- GeSi7 in #160: DFT-PBEsol calculated Eg 0.42 eV
- NiCu3 in Pm-3m: DFT-PBEsol (remark: without LO-TO splitting) highest Γ-point phonon frequency 276 cm^-1
- Mo3WS8 in #8, +1.5% [001] uniaxial strain, lateral dimensions fixed: GFN1-xTB (tight binding) (remark: doubtful: it relaxed to a cell whose proportions differ from the given one's by over 8%) total energy per atom referenced to zero strain 1.948 meV/atom, applied uniaxial stress (σ > 0 for tension) 2.343 GPa
- MoWHf2N4 in #12, under an applied pressure of 1.5 GPa: DFT-r2SCAN calculated Eg 0.00 eV
- GeSiO4 in #14: DFT-PBEsol volume per atom 8.0 A^3/atom
- AlCo4Si in #187: LDA (VWN) N(E) within ~0.2 eV of EF 1.425 states/eV per atom, highest spin moment of any atom 0.000 μB
- Ge8SiC in #44: PET-OMat-S (machine-learned potential) volume per atom 20.8 A^3/atom
- PtGdSb in #216: DFT-PBEsol (remark: without LO-TO splitting) highest Γ-point phonon frequency 151 cm^-1
- ZrHfS4 in #12: optB88-vdW (remark: doubtful: it includes the strain energy of another functional's geometry) E_form -1.81 eV/atom
- Re2Se3S, two-dimensional structure, in-plane strain: -0.75%, biaxial: DFT-PBEsol average nearest-neighbor distance 2.420 angstrom, z_max − z_min of the atomic positions 3.623 angstrom, smallest first-neighbour distance of selenium 2.427 angstrom, longest Se–neighbour distance in the first coordination sphere 2.607 angstrom
- orthorhombic Bi2SiO5 in #36: DFT (LDA) E_form -2.22 eV/atom
- tetragonal TiPbO3: MACE-MPA-0 (machine-learned potential) (remark: doubtful: it relaxed to a cell whose proportions differ from the given one's by over 8%) relative energy E_rel (reference: Pm-3m structure) -47.41 meV/atom
- WTaSi2 in #47, under an applied pressure of 3 GPa: DFT-r2SCAN N(E) within ~0.2 eV of EF 0.476 states/eV per atom, average band velocity magnitude at EF 7.209 10⁵ m/s
- HfZrTi2O8 in C222, +2% biaxial strain in the (100) plane: vdW-DF volume per atom 13.6 A^3/atom
- Cr2Ni2CaO8 in #1: DFT-r2SCAN magnetic moment per atom 0.46 μB per atom
- Ni6PtFe in #225: EAM (force field) incompressibility 195 GPa
- Zr2SrBaO6 in #25, +1.2% [001] uniaxial strain: DFT (LDA) total energy per atom referenced to zero strain 1.271 meV/atom, applied uniaxial stress (σ > 0 for tension) 2.501 GPa
- Al6P5As in P3m1, +1% biaxial strain in the (0001) plane: GFN1-xTB (tight binding) volume per atom 21.8 A^3/atom
- NaNO2 in #44: DFT-PBEsol lowest zone-center optical phonon frequency (negative if imaginary) 129.9 cm^-1
- Ga3AlO6 in R3, +3% biaxial strain in the (0001) plane: DFT-PBE strain component in the direction normal to (0001) -1.838 %
- GeTi2O6 in #5: DFT (LDA) calculated Eg 3.53 eV
- LaLuAl2O6 in R3, +1% biaxial strain in the (0001) plane: DFT-PBE (remark: doubtful) electron band mass 6.47 m0
- Mo2SnTe6 in #164: DFT-PBE (remark: doubtful: the average over energy may be far from the value at the Fermi level itself, and can even change the other way) N(E) within ~0.2 eV of EF 0.597 states/eV per atom
- BaNiSnTe4 in I-4, +1.5% biaxial strain in the (001) plane: vdW-DF N(E) within ~0.2 eV of EF 0.428 states/eV per atom
- ZnHgSeTe in #3, biaxial ε∥ = +3%, (001) plane: DFT-PBEsol lattice parameter a 7.544 angstrom, b-axis length 4.411 angstrom, c lattice constant 9.328 angstrom, density 7.584 g cm⁻³, average nearest-neighbor distance 2.562 angstrom, smallest first-neighbour distance of zinc 2.422 angstrom
- NbTaP2 in #8: DFT-PBEsol smallest first-neighbour distance of tantalum 2.514 angstrom, longest Ta–neighbour distance in the first coordination sphere 2.526 angstrom
- NbInO4 in #65, biaxial ε∥ = +1%, (001) plane: DFT-PBEsol volume per atom 12.5 A^3/atom [experiment: unstrained NbInO4 (P2/c): volume 11.96 Å³/atom (diffraction)]
- WS2, sheet: WC VBM depth below vacuum 5.72 eV
- zinc-blende SiGe: DFT-PBEsol calculated direct band gap 1.641 eV
- ZrTaBa2O6 in #123, under an applied pressure of 2.5 GPa: DFT-PBEsol calculated Eg 0.00 eV
- GaInSeTe, two-dimensional structure, in-plane strain: +2.4%, biaxial: DFT (LDA) (remark: doubtful) electron affinity 4.89 eV
- ZnMg7O8 in #65, -1.5% [100] uniaxial strain: DFT-PBE (remark: doubtful) orientationally averaged effective hole mass (harmonic average) 1.797 m0